Calculated properties

[MS2] h-BN (space group P63/mmc): calculated lowest direct bandgap = 4.010 eV [experiment: BN (hexagonal (h-BN), P63/mmc): smallest direct gap = 6.4 eV (film, 300 K, photocurrent spectroscopy)]
[LDA+U] HfZrO4 (space group R-3m): calculated lowest direct bandgap = 3.546 eV